First-principles data

Within HSE06, LaNaTe2 (space group R-3m, no. 166) is found to have a me* of 0.45 m₀.

Within r2SCAN, WMgO4 (space group I41/a, no. 88) (remark: without LO-TO splitting) is found to have a highest phonon wavenumber at q = 0 (without LO–TO splitting) of 905 cm^-1. When WMgO4 (wolframite, P2/c) is measured, the highest zone-centre phonon is 916.8 cm⁻¹ (highest Raman-active mode (Ag); infrared modes not listed, Raman spectroscopy).

ZnY2GeO6 (space group R3, no. 146) was studied in r2SCAN, where its formation enthalpy equals -2.80 eV/atom.

In2LiSbS2 (space group I-4m2, no. 119) was studied in PBEsol, where its B0 equals 38 GPa.

Within r2SCAN, GaSc2N3 (space group I4/mmm, no. 139) is found to have a volume per atom of 10.9 Å³ per atom.

Within LDA (VWN), LaNiO2 (space group P4/mmm) (-2% biaxial strain in the (100) plane) is found to have a magnetic moment per atom of 0.00 μ_B/atom.

Ta3RuV2N6 (space group P-6) was studied in LDA, where its volume per atom equals 10.2 Å³ per atom.

Pb7S2Se3Te2 (space group R3m) was studied in r2SCAN, where its crystal density equals 6.093 g/cm³, its mean distance to the closest neighbouring atom equals 2.867 Å, its unit cell dimension a equals 4.221 Å, its lattice constant c equals 106.3 Å and its average distance from the Pb site to its 4 nearest neighbors equals 3.040 Å.

Ag3CrTe4 (space group P-43m, no. 215) was studied in PET-OMat-S (machine-learned potential), where its lowest q = 0 optical phonon frequency ν_opt (minus sign if imaginary) equals 32.11 cm^-1.

Within r2SCAN, NiRhMo2 (space group Pmmm, no. 47) is found to have a volume per atom of 13.8 Å³ per atom.

HfZrTa4 (space group F-43m) was studied in BEEF-vdW, where its formation enthalpy equals 0.10 eV/atom.

MoTiSiGe3 (space group C2) (-2.25% biaxial strain in the (010) plane) was studied in PET-MAD-S 1.6 (machine-learned potential), where its energy difference ΔE with respect to the unstrained lattice equals 19.05 meV/atom and its average of the two in-plane principal stresses (tension taken as positive) equals -9.460 GPa.

Within r2SCAN, MgScNO (space group Pmma) is found to have an ε(0) of 14.6.

Ti5Rh4Cu (space group P4/mmm, no. 123) was studied in PET-OMat-S (machine-learned potential), where its lowest q = 0 optical phonon frequency ν_opt (minus sign if imaginary) equals 55.15 cm^-1.

Within MS2, Sr2SeH2 (space group I4/mmm) is found to have a formation enthalpy of -1.24 eV/atom.

Within HISS, delafossite CuYO2 (space group R-3m, no. 166) (under uniaxial strain of +1% in the [11-20] direction) is found to have a computed bandgap of 4.46 eV. When unstrained CuYO2 (phase not stated) is measured, the optical gap is 3.5 eV.

CuRu2NbTa2 (space group P4mm, no. 99) was studied in WC, where its N(E) within ~0.2 eV of EF equals 0.769 states/eV per atom.

Within r2SCAN, Cu4RbP3 (space group R-3m, no. 166) is found to have a formation enthalpy of -0.16 eV/atom.

MoWC2 (space group Pmm2, no. 25) was studied in HSE06, where its computed bandgap equals 0.00 eV. Experiment gives MoWC2 (hexagonal, P-6m2) a band gap of 0 eV (a metal, no gap).

VZrTi2Ge2 (space group P-4m2, no. 115) (-1% (001) biaxial strain) was studied in r2SCAN, where its unit cell dimension a equals 3.685 Å, its lattice constant c equals 7.308 Å, its crystal density equals 6.410 g/cm³, its mean distance to the closest neighbouring atom equals 2.614 Å, its shortest bond length from Ge to its first coordination sphere equals 2.618 Å and its maximum first-shell bond length around germanium equals 2.746 Å.

Within PBEsol, AlCd4 (space group Immm, no. 71) is found to have a lowest q = 0 optical phonon frequency ν_opt (minus sign if imaginary) of 45.33 cm^-1.

Sn2Cu3Rh6Si (space group Immm, no. 71) was studied in PET-OMat-S (machine-learned potential), where its polycrystalline shear modulus in the Voigt-Reuss-Hill approximation equals 66.46 GPa, its Young's modulus (Voigt–Reuss–Hill average) equals 178.2 GPa, its Γ-point frequency of the computational cell's topmost phonon branch equals 308.1 cm^-1, its mixing energy relative to Rh2CuSi and Rh2CuSn in the Fm-3m structure equals -4.130 meV/atom, its Poisson's ratio (Hill) equals 0.341 and its speed of sound (longitudinal, polycrystalline) equals 5.137 km/s.

Zn2MgO3 (space group P31m, no. 157) was studied in PBEsol, where its lowest q = 0 optical phonon frequency ν_opt (minus sign if imaginary) equals 107.1 cm^-1, its average κL at 300 K equals 26.14 W/m·K, its phonon thermal conductivity perpendicular to the c-axis at 300 K equals 25.17 W/m·K, its phonon thermal conductivity along the c-axis at 300 K equals 28.09 W/m·K and its directionally averaged lattice thermal conductivity at 300 K without isotope scattering equals 27.96 W/m·K.

BaBO3 (space group P1, no. 1) (at 4.5 GPa) was studied in HSE06, where its volume per atom equals 14.2 Å³ per atom.

Within r2SCAN+SOC, CuInCa2P2 (space group P-6m2, no. 187) is found to have a formation enthalpy of -0.60 eV/atom.

Within HSE06, KO (space group C2/m, no. 12) is found to have a volume per atom of 19.9 Å³ per atom. When KO (Cmce) is measured, the volume is 19.10 Å³/atom (diffraction).

InAlSc (space group F-43m, no. 216) was studied in PBEsol, where its formation enthalpy equals -0.14 eV/atom.

Mo2PbBaO6 (space group Fm-3m, no. 225) was studied in r2SCAN+rVV10, where its computed bandgap equals 0.00 eV.

InSbS3 (space group Cmc21, no. 36) (under uniaxial strain of -2.4% in the [010] direction) was studied in PBE0, where its computed minimum direct band gap equals 2.296 eV.

Bi2PbCd (space group I-42d, no. 122) was studied in LDA, where its single-crystal elastic constant C33 equals 49.30 GPa, its single-crystal elastic constant C44 equals 15.41 GPa, its Γ-point frequency of the computational cell's topmost phonon branch equals 140.0 cm^-1, its Poisson's ratio (Hill) equals 0.364, its speed of sound (longitudinal, polycrystalline) equals 2.555 km/s and its polycrystalline transverse sound velocity equals 1.182 km/s.

AgCsAsCl6 (space group C2, no. 5) was studied in SevenNet-l3i5 (machine-learned potential), where its formation enthalpy equals -0.93 eV/atom.

Within rMS-RPBEl, CaBa3 (space group I4/mmm, no. 139) (lattice fixed to that of Ba3Sr) is found to have a computed bandgap of 0.00 eV.